Calculated properties

1. NiAuPd2In2 (P3m1): WC ΔH_f -0.32 eV atom⁻¹
2. AgLiSe (P4/mmm): PBE computed E_gap 0.00 eV
3. MgZn2O3 (Cmc21), (001) plane strained biaxially by +1.5%: PBEsol a 3.311 Å, length of lattice vector b 17.09 Å, c-axis lattice parameter 5.094 Å, mass density 4.680 g cm⁻³, average nearest-neighbor distance 1.981 Å, d_min(Zn–first shell) 1.981 Å
4. Ga4TeSe2S (P3m1), -0.5% uniaxial strain along [11-20]: SevenNet-l3i5+D3(BJ) (machine-learned potential) volume per atom 25.4 Å³ per atom
5. CoNiGeSi (Pmm2), under uniaxial strain of -1.5% in the [100] direction: SevenNet-l3i5 (machine-learned potential) strain energy 0.484 meV/atom, uniaxial stress (tension positive) -0.905 GPa
6. α-Si3N4, (0001) plane strained biaxially by -2%: PBE conduction-band effective mass 0.74 mₑ [observed: Si3N4 (amorphous): electron mass = 0.5 m_e (film, approximate value)]
7. KSbS2 (R-3m): PBE volume per atom 26.6 Å³ per atom
8. ordered Ge0.5SiSn0.5C (P3m1), under uniaxial strain of +1.6% in the [11-20] direction, other dimensions fixed: PBEsol computed E_gap 0.00 eV
9. LiCuB2Si2 (P-3m1), at 3 GPa: PBE a 3.404 Å, c-axis lattice parameter 7.157 Å, mass density 3.429 g cm⁻³, average nearest-neighbor distance 2.190 Å, Cu-site bond length averaged over the 12 nearest neighbours 2.626 Å
10. NbW3Se8 (Pmm2), -3% biaxial strain in the (010) plane, other dimensions held: PBE+D3(BJ) strain energy 28.19 meV/atom, average of the two in-plane principal stresses (tension taken as positive) -7.852 GPa
11. TaP (I41md), under uniaxial strain of -1.5% in the [100] direction: PBEsol volume per atom 15.4 Å³ per atom
12. OsPAs (Pmn21): PBE computed E_gap 0.74 eV
13. In2AlAs3 (P-3m1): LDA density of states within about 0.2 eV of the Fermi energy 0.514 states/eV per atom
14. ordered MgS0.5Se0.5 (P-4m2), (001) plane strained biaxially by +2.4%: HSE06@PBE computed minimum direct band gap 3.627 eV
15. ordered Hf0.5Zr0.5NbO4 (P2/m), under uniaxial strain of +3% in the [010] direction, other dimensions fixed: PBE average nearest-neighbor distance 2.182 Å, d_min(Nb–first shell) 2.175 Å, maximum first-shell bond length around niobium 2.213 Å
16. Ba2CuO2Cl (R-3m): PBEsol volume per atom 24.2 Å³ per atom [observed: volume = 24.99 Å³/atom (diffraction)]
17. RuO2 (P42/mnm), -2.4% biaxial strain in the (001) plane: PBEsol computed E_gap 0.00 eV [observed: unstrained RuO2 (rutile, P42/mnm): band gap = 0 eV (metallic, no gap)]
18. Rb3NbO8 (I-42m), -0.5% biaxial strain in the (100) plane: r²SCAN (remark: doubtful) orientationally averaged effective hole mass (harmonic average) 4.420 mₑ
19. Sr2ZrTiO6 (Fm-3m): rigid-ion Morse (force field) volume per atom 13.1 Å³ per atom
20. ordered ZnS0.6Se0.4 (Cm), under uniaxial strain of +3% in the [001] direction: Stillinger-Weber (force field) volume per atom 21.3 Å³ per atom
21. In2Ga3AlSb6 (P3m1): PBE+D3(BJ) volume per atom 31.4 Å³ per atom
22. V4HCl (P-1): PBE volume per atom 12.1 Å³ per atom
23. Ca2PbSnO6 (P4/mmm): MACE-MPA-0 (machine-learned potential) lowest ω_opt(Γ) (< 0 if imaginary) -237.8 cm^-1
24. SbFeO3 (R3c): PET-OMat-S (machine-learned potential) volume per atom 13.7 Å³ per atom